First-principles data

Ti3Mg2 in R-3m
functional: DFT (r2SCAN)
density: 3.382 g/cm³
mean distance to the nearest neighbour: 2.867 Å
lattice constant a: 4.741 Å
lattice constant c: 14.54 Å
mean distance from the Mg site to its 14 nearest neighbours: 3.100 Å

In4GaAl3Sb8 in I-4m2
functional: HISS+SOC
theoretical band gap: 0.79 eV

Cd4HgSSe4 in R3m, +1.6% biaxial strain in the (0001) plane, other dimensions held
functional: hybrid DFT (HSE06)
theoretical smallest direct gap: 0.900 eV
energy relative to the unstrained cell: 5.261 meV/atom
mean in-plane stress, positive in tension: 1.796 GPa

GeAs2Te4 in R-3m, (0001) biaxial strain, ε = +1.2%
functional: GW (G0W0 from r2SCAN)
remark: doubtful
theoretical smallest direct gap: 0.439 eV

cadmium cyanamide (CdCN2) in R-3m, (0001) biaxial strain, ε = -0.5%
functional: DFT (r2SCAN)
volume: 13.1 Å³/atom
experimental value: unstrained CdCN2 (R-3m): volume = 13.10 Å³/atom (diffraction)

LaRh2PtB in P4/mmm
functional: rev-vdW-DF2
formation energy: -0.75 eV/atom

TiRu3C in Pm-3m
functional: optB86b-vdW
density of states within about 0.2 eV of the Fermi level: 0.282 states/eV per atom
shear modulus (Hill average): 176.1 GPa
Young's modulus (Hill average): 437.0 GPa
elastic constant C11: 588.8 GPa
elastic constant C12: 127.5 GPa
elastic constant C44: 146.8 GPa

HfNF in R-3m
functional: PET-MAD-S 1.6 (machine-learned potential)
formation energy: -2.81 eV/atom